Task: estimate the MS-PBEl result for rhombohedral Hg5S3SeTe [R3m].
Answer: volume 29 Å³ per atom

Task: estimate the DFT-r2SCAN result for monoclinic Ir2CuZn [C2/m].
Answer: volume 13 Å³ per atom

Q: What does DFT-HSE06 give for trigonal Pb7Ge4Si [P3m1]?
A: The volume is 33 Å³ per atom.

Q: What does GFN1-xTB (tight binding) give for rhombohedral In3Al2P4Bi [R3m]?
A: The volume is 27 Å³ per atom.

Task: estimate the DFT (LDA) result for Mg4ZnO5 [Immm] (-1% biaxial strain in the (010) plane).
Answer: volume 9 Å³ per atom

Q: What does DFT-PBEsol give for monoclinic BiVO4 [C2/m]?
A: The volume is 16 Å³ per atom.
Experimentally, BiVO4 (Pbcn) has a volume of 13.51 Å³/atom (diffraction).

Task: estimate the PET-OMat-S+D3(BJ) (machine-learned potential) result for AlO [Immm].
Answer: volume 13 Å³ per atom

Task: estimate the BEEF-vdW result for cubic Au2Sb [Fm-3m].
Answer: volume 25 Å³ per atom